DFT results

crystal	symmetry	system	experiment	theory	remark	result
ferroelectric lithium tantalate	No. 161	-	volume = 10.56 Å³/atom (diffraction)	hybrid DFT (HSE06)	-	volume 11 Å³ per atom
cubic CoLaZn3	No. 221	P = 15 GPa	-	DFT (PBEsol)	doubtful	largest spin moment on one atom 0.001 μB
TiMn2In	P4/mmm	-	-	WC	doubtful	volume 14 Å³ per atom
triclinic C17H15NO4	No. 1	-	-	DFT (LDA)	-	electron effective mass 4.56 electron masses
rhombohedral Pd3Te8	No. 148	+2.4% [0001] uniaxial strain	-	DFT (PBEsol)	-	volume 25 Å³ per atom
monoclinic Cu4GeSiTe6	No. 8	-2.4% equibiaxial strain in (100)	-	hybrid DFT (HSE06)	-	calculated band gap 0.0 eV
orthorhombic Ba3MgSr5	No. 44	-	-	DFT (r2SCAN)	-	density of states within about 0.2 eV of the Fermi level 1.057 states/eV per atom
RbYO2	P63/mmc	at 10 GPa	-	DFT (r2SCAN)	-	shear modulus (Hill average) 63.42 GPa; Young's modulus (Hill average) 163.8 GPa; elastic constant C11 242.8 GPa; elastic constant C12 93.90 GPa; elastic constant C13 75.55 GPa
orthorhombic La3MgS	No. 47	-	-	HISS	-	elastic Debye temperature 185.1 K
monoclinic Br2Cl4KMgSb	No. 5	-	-	r²SCAN+rVV10	doubtful	electron effective mass 1.06 electron masses
Ge2Mg2STe3	P4/mmm	-	-	vdW-DF2	-	volume 28 Å³ per atom
1T-silicon ditelluride	No. 164	-3% [11-20] uniaxial strain	-	r²SCAN+rVV10	-	density of states within about 0.2 eV of the Fermi level 0.376 states/eV per atom; mean Fermi velocity 5.604 10⁵ m/s
PdNi6Si4	P3m1	on the lattice of PdNi6Ge4	-	DFT (PBEsol)	-	density of states within about 0.4 eV of the Fermi level 0.556 states/eV per atom
monoclinic AuS2Sr	No. 12	-	-	DFT (r2SCAN)	-	electron effective mass 0.25 electron masses
orthorhombic Cu3GaPd4	No. 65	33% unlike-species pairs, Cmmm ordering	-	DFT (LDA)	doubtful: it includes the strain energy of another functional's geometry	energy relative to the I4/mmm order 14.50 meV/atom
Hf6RuRh	I4/mmm	-	-	BLYP	-	density of states within about 0.2 eV of the Fermi level 1.136 states/eV per atom